Computed values

Li2TeO3 (space group P321) by r²SCAN+D3(BJ) (remark: without LO-TO splitting) → highest Γ-point phonon frequency 765 cm^-1
ZnBaTe2O7 (space group Ama2), -2% biaxial strain in the (001) plane by DFT (r2SCAN) → lowest zone-center optical phonon frequency (negative if imaginary) 57.56 cm^-1
Al2AsSb (space group I-42d) by DFT-PBEsol → polycrystalline transverse sound velocity 2.885 km/s, Debye temperature derived from elastic moduli 323.0 K
Ga2HgSe2 (space group R-3m) by hybrid DFT (HSE06) (remark: doubtful: it relaxed to a cell whose proportions differ from the given one's by over 8%) → calculated VBM–CBM gap 2.25 eV
Zn2Pt3NiLa4 (space group Cm) by DFT-PBEsol → polycrystalline longitudinal sound velocity 3.613 km/s, polycrystalline transverse sound velocity 1.644 km/s, Debye temperature derived from elastic moduli 198.5 K
Y2Zn4AlGa3 (space group C222) by DFT-PBEsol → lowest zone-center optical phonon frequency (negative if imaginary) 57.01 cm^-1
Nb2TaSb3 (space group Imm2), at 1.5 GPa by DFT (r2SCAN) → length of lattice vector a 3.713 Å, lattice parameter b 3.714 Å, unit-cell parameter c 36.52 Å, ρ_calc 9.653 g/cc, mean nearest-neighbour distance 2.783 Å, distance from antimony to the closest atom in its first coordination shell 2.777 Å
Ta2ZrVGe2 (space group I4mm) by r²SCAN-L → N(E) within ~0.2 eV of E_F 0.500 states/eV per atom
yttrium nitride (space group P63/mmc) by hybrid DFT (HSE06) → calculated VBM–CBM gap 1.68 eV [experiment: YN (Fm-3m): band gap 1.5 eV]
Pt2Te (space group P63/mmc) by rev-vdW-DF2 → volume 20.2 Å³ per atom
PbK2SeTe (space group P21/m) by DFT-PBEsol → hole effective mass (harmonic mean over directions) 0.620 m0, shear modulus (VRH average) 5.95 GPa, VRH-averaged elastic modulus E 15.59 GPa, ν_VRH 0.309, polycrystalline longitudinal sound velocity 2.297 km/s, polycrystalline transverse sound velocity 1.208 km/s
Al2ZrZn3Ir6 (space group Immm), -0.75% biaxial strain in the (100) plane by PET-OMat-S (machine-learned potential) (remark: without LO-TO splitting) → highest Γ-point phonon frequency 327 cm^-1
HfTiAu2 (space group P4mm), -1.5% biaxial strain in the (001) plane by PET-MAD-S 1.6 (machine-learned potential) → lowest zone-center optical phonon frequency (negative if imaginary) 99.85 cm^-1
Sc2Mn2Ni3Rh (space group Fmmm) by DFT-PBEsol → lowest zone-center optical phonon frequency (negative if imaginary) 50.41 cm^-1
Rb4H4TeS3 (space group Cm) by DD-PBE0 → calculated VBM–CBM gap 3.23 eV
Ga4Mn (space group Im-3m), at 8 GPa by DFT (LDA) → N(E) within ~0.4 eV of E_F 0.492 states/eV per atom, maximum site-projected spin moment 0.551 μB [experiment: Ga4Mn (cubic PtHg4 type, Im-3m) at ambient pressure: ordered moment 0.8 μB (for Mn, 1.5 K, neutron powder diffraction)]